## rhombohedral TiSi3C4 [No. 160], neutral hydrogen interstitial, 32-atom cell, chemical potentials of the pure elements
DFT-PBEsol results
E_form: 0.57 eV

## orthorhombic MoWNb2Se8 [No. 25], neutral tungsten self-interstitial, calculated in a cell of 24 atoms
r²SCAN+rVV10 results
maximum host-atom displacement: 1.009 Å

## orthorhombic Cu5Mg3 [No. 21]
DFT-r2SCAN results
density of states N(E) averaged over approximately E_F ± 0.4 eV: 0.288 states/eV per atom

## MgGeO3 [C2/m], (100) surface, 6.2 Å film
MACE-MPA-0 (machine-learned potential) results
surface formation energy: 0.27 J m⁻²

## γ-copper monobromide
PET-MAD-S 1.6 (machine-learned potential) results
bulk modulus B_0: 53 GPa
experiment: bulk modulus = 36.6 GPa (powder, high-pressure neutron diffraction)

## 1T-titanium(IV) selenide, 2D sheet, 1-layer
rev-vdW-DF2 results
density of states N(E) averaged over approximately E_F ± 0.2 eV: 0.289 states/eV per atom

## trigonal Zr2HfS6 [No. 164], (11-20) surface, d_slab = 4.7 Å
DFT-PBE results
electron affinity: 4.79 eV

## trigonal MoWS2Te2 [No. 156], substitutional arsenic on the sulfur site (next to 3 W), 25% As doping
PBE0 results
remark: doubtful: the moment doesn't fit the electron count, so bands are partly filled on this k-mesh
theoretical HOMO-LUMO energy gap ΔE_HL: 0.000 eV
total magnetic moment per cell: 0.520 μ_B
maximum spin magnetic moment on a single atom: 0.151 μ_B